| crystal | space group | case | theory | remark | mean atomic volume [Å^3/atom] | experiment |
|---|---|---|---|---|---|---|
| ordered MgTe$_{0.2}$Se$_{0.8}$ | Immm, orthorhombic | - | DFT-HSE06 | - | 21 | - |
| ordered In$_{0.8}$Ga$_{0.2}$Sb | I-4, tetragonal | - | vdW-DF-C09 | - | 34 | - |
| WCoPt2 | I4/mmm | spins alternating (110) planes | DFT-PBEsol | - | 14 | - |
| GaPt$_2$Hg$_2$ | Immm, orthorhombic | - | DFT-PBEsol | - | 18 | - |
| CoPb$_2$PO$_6$ | Fm-3m, cubic | - | MACE-MPA-0 (machine-learned potential) | - | 11 | - |
| ordered In$_{0.5}$Ga$_{0.5}$P$_{0.5}$As$_{0.5}$ | Pmn2$_1$, orthorhombic | - | DFT-PBEsol | - | 24 | - |
| Ag$_3$Pd$_2$ | R-3m, rhombohedral | - | DFT-PBEsol | - | 16 | - |
| Pd$_2$CaSiP | I4mm, tetragonal | uniaxial strain ∥ [100]: -1% | DFT-r2SCAN | - | 17 | - |
| ZnHgSe2 | P-4m2 | - | TM | - | 26 | - |
| Zr$_2$WVC$_4$ | R-3m, rhombohedral | - | DFT-PBEsol | - | 11 | - |
| C$_7$H$_6$N$_4$Se$_3$ | P-1, triclinic | - | PET-MAD-S 1.6+D3(BJ) (machine-learned potential) | - | 13 | - |
| Zn$_2$PtCe | Cmcm, orthorhombic | - | DFT-PBEsol | - | 18 | - |
| Sr3Pb2O7 | I4/mmm | - | MACE-MPA-0 (machine-learned potential) | - | 16 | - |
| Sr4Zr3O10 | I4/mmm | +2% uniaxial strain along [100] | DFT-r2SCAN | - | 15 | - |
| corundum-type V2O3 | R-3c | -1% biaxial strain in the (11-20) plane | DFT-PBEsol | doubtful | 9 | unstrained V2O3 (R-3c): volume = 9.91 Å³/atom (diffraction) |
| ordered LuSe$_{0.8}$S$_{0.2}$ | I4/mmm, tetragonal | - | DFT-r2SCAN | - | 22 | - |